Computed values

When CuMoO₄-III is calculated with DFT (r2SCAN), the cell volume per atom is 11 Å^3/atom. As measured, CuMoO4 (P-1) has a volume of 11.13 Å³/atom (diffraction).